1. LaPd2Si2 (space group I4/mmm), (100) surface, d_slab = 8.6 Å: PET-MAD-S 1.6 (machine-learned potential) surface energy 1.40 J/m²
2. diamond cubic Si, (111) surface, 15.7-Å-thick slab passivated with hydrogen: DFT (PBEsol) ionization potential 4.70 eV
3. BiSbSe2Te (space group R3m): PBE0@PBE calculated smallest direct gap 1.156 eV [experiment: BiSbSe2Te (tetradymite solid solution, R-3m): band gap = 0.3 eV (77 K, scanning tunneling spectroscopy)]
4. Al3P2As (space group P3m1), (11-20) surface, d_slab = 5.9 Å: PBE+D3(BJ) (remark: doubtful: it includes the strain energy of another functional's geometry) surface energy 1.12 J/m²
5. Al6PAs4Sb (space group P3m1), neutral As vacancy (VAs) (site 3 of 4), pure-element reservoirs, 48-atom supercell: DFT (PBE) defect formation energy 3.80 eV
6. BP (space group P-6m2): HSE06@PBE calculated widest gap near the Fermi level 1.060 eV, calculated gap between filled and empty levels 1.060 eV [experiment: BP (F-43m): band gap = 2.0 eV (300 K)]
7. GaAl2 (space group C2/m), (100) surface, d_slab = 21.1 Å: DFT (PBEsol) work function 4.13 eV
8. ordered Si0.5Ge0.5 (space group P1), neutral Ge vacancy (VGe) (site 4 of 4), 32-atom supercell: DFT (PBEsol) mean outward shift of the defect site's first shell of neighbours -0.297 Å, largest shift of a host atom 0.545 Å
9. PTaC2 (space group P3m1), 2D sheet, 1 monolayer: PBE+D3(BJ) cleavage energy 0.47 J/m²
10. BiSb3 (space group R3m), (11-20) surface, d_slab = 8.7 Å: DFT (PBEsol) electron affinity 4.23 eV
11. Al5Ga3Te4Se4, 2D sheet: PBE0@PBE (remark: doubtful) electron affinity 3.23 eV
12. PdCd3 (space group Pm-3m), (111) surface, d_slab = 4.8 Å: DFT (PBE) (remark: doubtful: it includes the strain energy of another functional's geometry) surface energy 0.46 J/m²
13. trirutile MgSb2O6, (100) surface, d_slab = 9.4 Å: DFT (PBE) calculated smallest direct gap 1.856 eV [experiment: bulk MgSb2O6 (P42/mnm): optical gap = 4.3 eV (powder, optical)]
14. NaCl-type LaSb, (001) surface, d_slab = 16.4 Å: DFT (PBEsol) surface energy 0.58 J/m²
15. Pd5Ni (space group P-3m1), (10-10) surface, 7.2 Å film: DFT (PBE) work function 4.95 eV
16. TaWC (space group P3m1), (11-20) surface, d_slab = 7.7 Å: DFT (PBEsol) mean distance to the nearest neighbour 2.087 Å, distance between the film's outermost nuclei 6.169 Å, shortest distance between two atoms 2.031 Å
17. NbMo3S8 (space group P-6m2), neutral Mo vacancy (VMo) (site 1 of 2), 36-atom supercell: PBE+D3(BJ) (remark: doubtful) density of states within about 0.4 eV of the Fermi level 0.413 states/eV per atom
18. TiMoCo (space group Ima2), (010) surface, d_slab = 8.8 Å: PET-OMAD-S (machine-learned potential) surface energy 2.69 J/m²
19. LaIrGe3 (space group I4mm), Sb substituting for Ge (SbGe) (5-fold site), 1-in-15 replacement: PET-OMAD-S (machine-learned potential) substitution energy 0.36 eV
20. Hf2V2GeSi (space group P4mm), neutral H interstitial, 24-atom cell: DFT (PBE) largest shift of a host atom 0.040 Å
21. ordered GeTe0.5Se0.5 (space group R3m), (11-20) surface, d_slab = 8.1 Å: DFT (PBEsol) surface energy 0.32 J/m²
22. W4Mo3 (space group I4/mmm): DFT-LDA (remark: doubtful) density of states within about 0.2 eV of the Fermi level 0.491 states/eV per atom
23. rock-salt PbTe (space group Fm-3m), (110) surface, d_slab = 11.4 Å: DFT (PBEsol) ionization potential 4.55 eV [experiment: PbTe (Fm-3m): ionisation energy = 5 eV (photoemission threshold)]
24. Mg3Au, (0001)-cut slab, thickness ~8 Å, Sc replacing the outermost Mg atoms: r2SCAN meta-GGA work function 2.37 eV